Simulation summary

PET-MAD-S 1.6 (machine-learned potential) gives cadmium selenide (CdSe) (space group P3₁21) a lowest ω_opt(Γ) (< 0 if imaginary) of 21.46 cm⁻¹.

HSE06 hybrid DFT gives BaIrRhC₂ (space group I-4m2) a formation enthalpy of 0.06 eV/atom.

DFT (PBEsol) gives Zr₂CN (space group P4mm) a resistivity ρ at 300 K of 16.2 μΩ·cm.

DFT-LDA predicts that Sr₃PdAs₄ (space group Immm) (under biaxial strain of +2.4% in the (001) plane) has a density of electronic states g(E) within roughly 0.2 eV on either side of the Fermi level of 0.274 states/eV per atom, a total energy per atom referenced to zero strain of 8.231 meV/atom and an avg. in-plane stress (+ = tension) of 2.096 GPa.

DFT (PBEsol) gives Cs₄Cd₂Se₃S (space group Cm) (remark: doubtful) a directionally averaged hole effective mass (harmonic mean) of 1.516 m_e.

r2SCAN meta-GGA gives tolovkite (IrSbS) (space group P213) (remark: without LO-TO splitting) a highest-frequency Γ mode without LO–TO splitting of 358 cm⁻¹.

SevenNet-0 (machine-learned potential) gives CrB-type niobium monoboride (under biaxial strain of -1.6% in the (001) plane) a lowest ω_opt(Γ) (< 0 if imaginary) of 138.5 cm⁻¹.

DFT (PBEsol) gives Na₂Bi₂O₂SSe (space group P4mm) (+0.75% strain applied along the [001] axis) a cell volume per atom of 18.9 Å³ per atom.

revPBE0 gives tantalum(V) oxide (Ta₂O₅) (space group Cmmm) a theoretical direct band gap of 5.003 eV. In the lab, Ta2O5 (Amm2) shows a band gap of 4.0 eV (powder, diffuse reflectance).

r2SCAN+D3(BJ) predicts that WMoS₃Se (space group P3m1) (+3.6% strain applied along the [0001] axis) (remark: without LO-TO splitting) has a highest-frequency Γ mode without LO–TO splitting of 467 cm⁻¹.

N12 predicts that Ag₂Al (space group P2₁/m) has a density of electronic states g(E) within roughly 0.2 eV on either side of the Fermi level of 0.280 states/eV per atom.

HSE06 hybrid DFT gives AlB₃As₄ (space group R3m) (under an applied pressure of 4 GPa) a theoretical electronic band gap of 0.46 eV.